Calculated properties

formula & symmetry & method & atomic volume [A^3/atom] & experiment \\
\hline
Gd2CuO4 & I4/mmm & MACE-MPA-0 (machine-learned potential) & 13.0 & volume 12.75 Å³/atom (diffraction) \\
SnHgPb$_{2}$Te$_{4}$ & P2/m, monoclinic & PET-MAD-S 1.6 (machine-learned potential) & 32.8 & - \\